formula  symmetry  theory  volume [Å³/atom]  lab value
CuTi  No. 123  SevenNet-0 (machine-learned potential)  15  volume 14.08 Å³/atom (diffraction)